Within GGA-PBEsol, tin monocarbide (space group #156) (remark: doubtful) is found to have a mean high-frequency relative permittivity of 10.13 and a mean long-wavelength refractive index of 3.183.
rock salt thallium monochloride was studied in GGA-PBEsol, where its mean high-frequency relative permittivity equals 4.661, its mean long-wavelength refractive index equals 2.159 and its optical anisotropy Δn (n_e − n_o) equals 0.000. Experiment gives TlCl (CsCl type, Pm-3m) an electronic permittivity of 5.1 (infrared reflectivity oscillator fit). Experiment gives TlCl (Pm-3m) a refractive index of 2.247 (at 589 nm).
hexagonal strontium nickelate was studied in GGA-PBEsol (remark: doubtful), where its mean high-frequency relative permittivity equals 6.636 and its mean long-wavelength refractive index equals 2.576.
Within GGA-PBEsol, Al2BAs3 (space group #44) (shear strain of +1.5% between the [001] and [100] directions) (remark: doubtful) is found to have a mean high-frequency relative permittivity of 10.85 and a mean long-wavelength refractive index of 3.293.
Within GGA-PBEsol, CdHgZn2S4 (space group Pm) (remark: doubtful) is found to have a mean high-frequency relative permittivity of 7.319 and a mean long-wavelength refractive index of 2.705.
Within GGA-PBEsol, C12H30I4N2 (space group #12) (P = 6 GPa) is found to have a mean high-frequency relative permittivity of 4.464 and a mean long-wavelength refractive index of 2.113.
GaSeTe (space group #1) was studied in GGA-PBEsol (remark: doubtful), where its mean high-frequency relative permittivity equals 17.59 and its mean long-wavelength refractive index equals 4.194.
Sr4Bi2S (space group #139) was studied in r²SCAN (remark: doubtful), where its mean high-frequency relative permittivity equals 8.905 and its mean long-wavelength refractive index equals 2.984.
Within N12, Na2InH5 (space group P4/mmm) (remark: doubtful) is found to have a mean high-frequency relative permittivity of 3.543 and a mean long-wavelength refractive index of 1.882.
C6H4INO (space group #4) was studied in GAM (remark: doubtful), where its mean high-frequency relative permittivity equals 4.482 and its mean long-wavelength refractive index equals 2.117.
Within GGA-PBEsol, YSc2InN4 (space group #47) (remark: doubtful) is found to have a mean high-frequency relative permittivity of 10.66 and a mean long-wavelength refractive index of 3.264.
Within GGA-PBEsol, TlIn4I5 (space group #166) (remark: doubtful) is found to have a mean high-frequency relative permittivity of 8.438 and a mean long-wavelength refractive index of 2.905.
Zn6SSe2Te3 (space group #25) was studied in GGA-PBEsol (remark: doubtful), where its mean high-frequency relative permittivity equals 8.228 and its mean long-wavelength refractive index equals 2.869.
Within EV93, LiLuNiGe (space group F-43m) (remark: doubtful) is found to have a mean high-frequency relative permittivity of 22.17 and a mean long-wavelength refractive index of 4.708.
CaRhO6Br (space group #149) was studied in EV93 (remark: doubtful), where its mean high-frequency relative permittivity equals 9.434 and its mean long-wavelength refractive index equals 3.071.